orthorhombic CoK2S2 [Ibam]
functional: DFT (PBE)
computed direct gap E_g^dir: 0.67 eV

hexagonal AgBaP [P6_3/mmc]
functional: DFT (PBEsol)
atomic volume: 25 Å³/atom
experimental value: volume 25.76 Å³/atom (diffraction)